Calculations on CSe2 [P42/mnm] (at 1.5 GPa) with HSEsol yield a computed energy gap of 2.29 eV. Calculations on rhombohedral Ti₂VNi₃ [R3̄m, #166] (+1% uniaxial deformation along [11̄00]) with DFT (PBEsol) yield a computed energy gap of 0.00 eV. Calculations on tetragonal Cd₄SSe₂Te [P4̄m2, #115] (+1% uniaxial deformation along [001]) with r2SCAN meta-GGA yield a computed energy gap of 0.90 eV. With DFT (PBEsol), we obtain for cubic TiFeCo₄ [F4̄3m, #216] (remark: doubtful) a computed energy gap of 0.00 eV. With HSE06 hybrid DFT, we obtain for monoclinic Ag₃Al₅ [Cm, #8] ((001) plane strained biaxially by -1%) a computed energy gap of 0.00 eV. Calculations on tetragonal BeHgSi₂As₄ [I4̄, #82] with DFT-LDA yield a computed energy gap of 0.95 eV. Calculations on monoclinic Sr₂Ni₂SnSi₃ [Cm, #8] with HISS yield a computed energy gap of 0.00 eV. Calculations on tetragonal GeSb₂S₄ [I4̄m2, #119] with revTPSS yield a computed energy gap of 0.00 eV. Calculations on tetragonal AgHg₂GaTe₄ [I4̄, #82] with HSE06 hybrid DFT yield a computed energy gap of 0.46 eV. With evGW@r²SCAN, we obtain for tetragonal Na₃NbO₈ [I4̄2m, #121] a computed energy gap of 7.14 eV. Calculations on monoclinic C₈H₂Cl₄O₄ [C2/m, #12] (at a pressure of 1.5 GPa) with HSE06+D3 yield a computed energy gap of 4.46 eV. With HSE06 hybrid DFT, we obtain for monoclinic Cu₄ScInAl₂S₄Se₄ [C2, #5] a computed energy gap of 2.12 eV. With PBEsol+DMFT, we obtain for orthorhombic RuCo₄Ni₃ [Pmm2, #25] a computed energy gap of 0.00 eV. With HSE06 hybrid DFT, we obtain for tetragonal Mg₂HgS₂Te [I4̄m2, #119] a computed energy gap of 1.88 eV. Calculations on monoclinic Ag₂CdSnSe₃Te [Cm, #8] with HSE06 hybrid DFT yield a computed energy gap of 0.67 eV. With LAK, we obtain for Sc2In2N3F3 [C2] a computed energy gap of 2.29 eV. Measurements on TiTe2 (P-3m1) find a band gap of 0 eV (metallic, no gap). Calculations on hexagonal titanium ditelluride [P6₃mc, #186] with HSE06+D3(BJ) yield a computed energy gap of 0.00 eV. With r2SCAN meta-GGA, we obtain for rhombohedral Ca₄RuO₆ [R3̄c, #167] (-1.6% uniaxial deformation along [0001]) a computed energy gap of 0.16 eV. Calculations on tetragonal VNbTaO₆ [P4₂nm, #102] (spins antiparallel between neighbouring (001) planes) with HSE06 hybrid DFT yield a computed energy gap of 0.97 eV. With HSE06+D3(BJ), we obtain for monoclinic NiNb₂S₄Se₂ [C2/m, #12] ([001], [010] shear strain component = +3.6%) a computed energy gap of 0.00 eV. Calculations on cubic tricopper arsenide [Pm3̄m, #221] with DFT (PBEsol) yield a computed energy gap of 0.69 eV. Calculations on tetragonal CoPd₄Ni₂Cu [P4mm, #99] ((001) plane strained biaxially by -1%) with HSE06 hybrid DFT (remark: doubtful: it relaxed to a cell whose proportions differ from the given one's by over 8%) yield a computed energy gap of 0.00 eV. Calculations on monoclinic CsLiCdSe₂ [Cm, #8] with M05-2X yield a computed energy gap of 5.06 eV. With DSH, we obtain for Li3Nb2S11 [C2/c] a computed energy gap of 2.42 eV.